Computed values

HSE06 run on Bi2InSe4I (R3m) finished: calculated minimum direct energy gap = 1.55 eV
HSE06 run on scrutinyite-type stannic oxide finished: calculated minimum direct energy gap = 3.13 eV; vs experiment: SnO2 (Pbcn): band gap 3.74 eV (film, optical transmission)
HSE06 run on La4PtO5 (P-3m1) finished: calculated minimum direct energy gap = 2.27 eV
HSE06 run on AlO(NO3) (P21/m) finished: calculated minimum direct energy gap = 5.45 eV
HSE06 run on potassium tetrafluoropalladate(II) (C2/m) finished: calculated minimum direct energy gap = 4.44 eV
HSE06 run on LiYSe2 (Cm) finished: calculated minimum direct energy gap = 1.73 eV
r²SCAN run on RbNbMoO6 (Ima2) finished: calculated minimum direct energy gap = 2.77 eV
HSE06 run on scheelite-type BaMoO4 (I41/a) finished: calculated minimum direct energy gap = 5.59 eV; vs experiment: optical gap 4.47 eV (scheelite, powder, ball-milled 30 min at 850 rpm, crystallite size 27 nm, UV-Vis absorption)
HSE06 run on Y2CCl3 (C2/m) finished: calculated minimum direct energy gap = 0.74 eV
HSE06 run on chalcopyrite zinc germanium dinitride finished: calculated minimum direct energy gap = 3.02 eV, density = 6.08 g/cm^3, E_compound − E_competing phases = 9 meV per atom; vs experiment: ZnGeN2 (Pna21): band gap 3.4 eV (direct)
HSE06 run on NaAlSe2 (I-42d) finished: calculated minimum direct energy gap = 3.67 eV
HSE06 run on PdP2O6 (Pmna) finished: calculated minimum direct energy gap = 4.05 eV
HSE06 run on Rb2PtSe2 (Immm) finished: calculated minimum direct energy gap = 2.69 eV
HSE06 run on Tl2MgF4 (I4/mmm) finished: calculated minimum direct energy gap = 4.70 eV
HSE06 run on NaBaSb (Pnma) finished: calculated minimum direct energy gap = 1.38 eV
HSE06 run on RaHfS3 (P6_3/mmc) finished: calculated minimum direct energy gap = 1.08 eV